With MACE-MPA-0 (machine-learned potential), we obtain for Ru<sub>4</sub>NbTa<sub>3</sub> [I4/mmm] a V/N of 16.2 Å³/atom.

Experimentally, unstrained BaNbO3 (Pm-3m) has a volume of 13.18 Å³/atom (diffraction). With MACE-MPA-0 (machine-learned potential), we obtain for cubic perovskite BaNbO3 [Pm-3m] (-1% biaxial strain in the (001) plane) a V/N of 14.1 Å³/atom.